DFT results

Q: What does HSEsol give for ordered Mg0.2Zn0.8S0.8Se0.2 in #44?
A: The calculated smallest valence-to-conduction band gap at the same k-point is 2.951 eV.

As measured, bulk CaF2 (Fm-3m) has a smallest direct gap of 12.1 eV (far-UV reflectance).
Task: estimate the SG4 result for the (311) surface of CaF2 in Fm-3m (8.2 Å film).
Answer: calculated smallest valence-to-conduction band gap at the same k-point 5.563 eV

Task: estimate the HISS result for an isolated sheet of ordered Zr0.75Ti0.25Se2 in #166 (layer count 1).
Answer: calculated smallest valence-to-conduction band gap at the same k-point 1.133 eV

Measurements on CdSe (wurtzite, P63mc) find a band gap of 1.73 eV.
Q: What does HSEsol give for cadmium selenide in #136?
A: The calculated smallest valence-to-conduction band gap at the same k-point is 1.530 eV.